First-principles data

Within PBEsol+D3(BJ), MgAl2SiO6 (P-3m1) (-3% biaxial strain in the (0001) plane) is found to have a cell volume per atom of 9.4 Å³/atom.

Within rev-vdW-DF2, 2H-molybdenum(IV) telluride (P6<sub>3</sub>/mmc) (biaxial ε<sub>∥</sub> = -1.5%, (0001) plane) is found to have a cell volume per atom of 24.8 Å³/atom. In experiments on unstrained MoTe2 (P63/mmc), the volume is 24.96 Å³/atom (diffraction).

Within SevenNet-l3i5 (machine-learned potential), Sc<sub>3</sub>GaN<sub>4</sub> (C2/m) (external pressure of 6 GPa) is found to have a cell volume per atom of 10.9 Å³/atom.

InSb (indium(III) antimonide) (P4/mmm) was studied in SCAN, where its cell volume per atom equals 28.4 Å³/atom. Measurements on InSb (F-43m) find a volume of 33.98 Å³/atom (diffraction).

Ti<sub>3</sub>Pt<sub>3</sub>Ge<sub>2</sub>Si (I-4m2) was studied in DFT-PBE, where its cell volume per atom equals 17.6 Å³/atom.

Within MS2, CuPt-ordered InGaSb2 (R3m) is found to have a cell volume per atom of 31.4 Å³/atom.

C15 YFe<sub>2</sub> was studied in DFT-PBE, where its cell volume per atom equals 16.0 Å³/atom.

CuNiAs<sub>2</sub>O<sub>7</sub> (P2<sub>1</sub>) was studied in PBE+U, where its cell volume per atom equals 13.6 Å³/atom.

TaNbN<sub>2</sub> (P3m1) was studied in DFT (LDA), where its cell volume per atom equals 12.6 Å³/atom.

vanadium(IV) oxide(B) (C2/m) (biaxial ε<sub>∥</sub> = +2%, (100) plane) was studied in DFT-PBE, where its cell volume per atom equals 11.6 Å³/atom. When unstrained VO2 (C2/m) is measured, the volume is 11.42 Å³/atom (diffraction).

Within PET-MAD-S 1.6 (machine-learned potential), C15 Au<sub>2</sub>Na is found to have a cell volume per atom of 20.3 Å³/atom. Measurements on it find a volume of 20.16 Å³/atom (diffraction).

Within PET-OMAD-S (machine-learned potential), TiN (titanium mononitride) (external pressure of 9 GPa) is found to have a cell volume per atom of 9.0 Å³/atom. In experiments on TiN (Fm-3m) at ambient pressure, the volume is 9.49 Å³/atom (diffraction).